Q: What does r²SCAN give for CCa$_2$Ge$_2$Os$_2$ [C2/m, #12]?
A: The shortest center-to-vertex distance in the Os coordination polyhedron is 1.867 Å and the maximum first-shell Os–neighbour separation r$_{max}$ is 1.867 Å.

Q: What does MS2 give for the lithium barium bismuth arsenide Li$_2$Ba$_2$BiAs [P$\bar{6}$m2, #187]?
A: The calculated electronic band gap is 0.8 eV.

In the lab, NaN3 (R-3m) shows an electronic permittivity of 2.2 and a refractive index of 1.52 (along c).
Task: estimate the r²SCAN result for NaN3 [C2/m].
Answer: average electronic part of the relative permittivity 2.335 and directionally averaged long-wavelength refractive index 1.528

When BN (hexagonal (h-BN), P63/mmc) is measured, the smallest direct gap is 6.4 eV (film, 300 K, photocurrent spectroscopy).
Task: estimate the sX-LDA result for r-BN [R3m, #160] (at 1.5 GPa).
Answer: calculated E$_g$^dir 5.907 eV

Q: What does PBEsol+SOC give for the gadolinium indium oxide GdInO$_3$ [R$\bar{3}$c, #167]?
A: The highest spin moment of any atom is 6.740 Bohr magnetons and the largest orbital moment magnitude on any atom is 0.017 Bohr magnetons.

Q: What does r²SCAN give for the magnesium mercury sulfide MgHgS$_2$ [Pmc2$_1$, #26]?
A: The m$_h$* (harmonic average over directions) is 0.566 m0.

Q: What does LAK give for the yttrium germanide Y$_2$Ge [R$\bar{3}$m, #166]?
A: The DOS near E$_F$ (about ±0.2 eV) is 0.659 states/eV per atom and the average Fermi velocity is 3.066 10⁵ m/s.

Task: estimate the PET-OMat-S (machine-learned potential) result for Cs2Mg2CuAgSe4 [C2/m].
Answer: mean atomic volume 31 Å^3/atom

Q: What does r²SCAN give for Na2HgCl2Br2 [C2]?
A: The ΔE$_f$ is -1.4 eV per atom.

Q: What does BEEF-vdW give for V$_3$Cu intermetallic [Pm$\bar{3}$n, #223]?
A: The magnetization M is 0.2 μ_B/atom.

Task: estimate the r²SCAN result for ZrRuFeGe [F-43m] (remark: doubtful).
Answer: conduction-band effective mass 0.80 m0

Task: estimate the B1WC result for ScSb3SeTe5 [Pm].
Answer: calculated E$_g$^dir 1.078 eV

Task: estimate the HSE06 result for the yttrium scandium indium nitride Y$_2$ScInN$_4$ [P4/mmm, #123].
Answer: mean atomic volume 13 Å^3/atom

As measured, unstrained Al4C3 (R-3m) has a highest zone-centre phonon of 864.4 cm⁻¹ (powder, Raman).
Task: estimate the r²SCAN result for rhombohedral Al$_4$C$_3$ (+2% biaxial strain in the (10-10) plane) (remark: without LO-TO splitting).
Answer: highest Γ-point phonon frequency 835 cm⁻¹

Task: estimate the r²SCAN+SOC result for ZrAgGa$_2$ intermetallic [P4/mmm, #123].
Answer: mean atomic volume 17 Å^3/atom

Task: estimate the PET-OMAD-S (machine-learned potential) result for Mg$_2$Pt$_5$Cu intermetallic [I4/mmm, #139].
Answer: shear modulus (VRH average) 75.51 GPa, E$_{VRH}$ 198.0 GPa, elastic stiffness coefficient c$_{11}$ 291.1 GPa, elastic stiffness coefficient c$_{12}$ 95.01 GPa, elastic stiffness coefficient c$_{13}$ 144.8 GPa and elastic stiffness coefficient c$_{33}$ 222.4 GPa

Q: What does r²SCAN give for Ni$_2$AgCuIn$_2$ intermetallic [P3m1, #156] (-2% biaxial strain in the (11-20) plane)?
A: The DOS near E$_F$ (about ±0.2 eV) is 0.449 states/eV per atom and the average in-plane stress (tensile positive) is -4.160 GPa.

Task: estimate the r²SCAN result for Sr$_2$MgAlIn$_2$ intermetallic [Cm, #8] (+2.25% uniaxial strain along [010]).
Answer: a-axis length 11.70 Å, length of lattice vector b 5.064 Å, c lattice constant 8.127 Å, mass density 4.319 g/cc, mean distance to the closest neighbouring atom 3.072 Å and shortest center-to-vertex distance in the Sr coordination polyhedron 3.436 Å

Task: estimate the SOGGA result for Ti4ZnPt [Cmmm].
Answer: DOS near E$_F$ (about ±0.4 eV) 0.861 states/eV per atom and formation energy referenced to the I4/mmm phases of Ti$_2$Pt and Ti$_2$Zn 6.136 meV/atom

Q: What does vdW-DF3-opt2 give for TaIr$_3$ intermetallic [P6$_3$/mmc, #194] (on the lattice of TaNi3)?
A: The DOS near E$_F$ (about ±0.2 eV) is 0.274 states/eV per atom.

Q: What does r²SCAN give for BaCaIn2N2 [Imma] (with the lattice vectors of BaSrIn2N2)?
A: The mean distance to the closest neighbouring atom is 2.239 Å and the mean distance between the calcium site and the 5 closest atoms is 2.755 Å.

Task: estimate the r²SCAN-L result for ZrRhNiZn intermetallic [F$\bar{4}$3m, #216].
Answer: mean atomic volume 15 Å^3/atom

Q: What does GGA-PBEsol give for the lanthanum oxide La$_4$O [Pm$\bar{3}$m, #221]?
A: The lowest ω$_{opt}$(Γ) (< 0 if imaginary) is 76.42 cm⁻¹, the λ$_{ep}$ is 0.946 and the 300 K electron mean free path is 2.752 nm.

Task: estimate the HSE06 result for Ca$_3$Pd$_2$Au intermetallic [P4/mmm, #123].
Answer: calculated electronic band gap 0.0 eV